MnCdSeTe (P3m1) by PET-OMat-S (machine-learned potential) -> compression modulus 53 GPa
Ti (Im$\bar{3}$m) by DFT-LDA -> atomic volume 15.8 Å³ per atom; vs lab value: volume 17.68 Å³/atom (298 K, diffraction)
ordered Ge$_{0.25}$Si$_{0.75}$ (P3m1), +3% biaxial strain in the (0001) plane, other dimensions held by DFT (r2SCAN) -> lowest zone-centre optic mode frequency (negative when imaginary) 95.67 cm⁻¹
GeSi$_{13}$ (R3m), +3.6% biaxial strain in the (0001) plane by DFT (PBEsol) -> atomic volume 21.4 Å³ per atom
Ba$_2$HfZrSe$_6$ (P$\bar{3}$m1) by DFT (PBEsol) -> ΔE$_f$ -1.61 eV/atom
CuZnSn$_2$O$_6$ (R3) by rVV10 -> calculated band gap E$_g$ 0.00 eV
AuSn (Pm-3m) by DFT (PBEsol) -> DOS near E$_F$ (about ±0.2 eV) 0.417 states/eV per atom, average band velocity magnitude at E$_F$ 12.88 10⁵ m/s, Hill shear modulus 4.96 GPa, VRH Young's modulus 14.61 GPa, relative energy vs. the P63/mmc polymorph 159.6 meV per atom; vs lab value: AuSn (δ, P63/mmc): Young's modulus 87 GPa (bulk specimen, nanoindentation)
InTe (I4/mcm), +1% biaxial strain in the (001) plane by DFT (PBEsol) -> strain component in the direction normal to (001) -0.527 %
ordered Mg$_{0.4}$Zn$_{0.6}$O (R3m), +1.6% biaxial strain in the (0001) plane by DFT (PBEsol) -> E(ε) − E(0) 4.066 meV per atom, average in-plane stress (tensile positive) 3.948 GPa
orthorhombic ZnSiN2 (Pna21), +1.5% uniaxial strain along [100], other dimensions held by DFT (PBEsol) -> lowest zone-centre optic mode frequency (negative when imaginary) 139.4 cm⁻¹, average high-frequency dielectric constant 5.188, orientationally averaged refractive index in the long-wavelength limit 2.278; vs lab value: ZnSiN2 (Pna21): refractive index 2.18 (film, at 676.4 nm, in the basal plane, TM guided mode, assumed to be n_y)
HgCd2STe2 (P3m1), on the lattice of HgZn2STe2 by DFT (PBE) -> calculated band gap E$_g$ 0.00 eV
Bi (P6$_3$/mmc) by PET-OMAD-S (machine-learned potential) (remark: doubtful) -> relative energy vs. the C2/m polymorph 111.0 meV per atom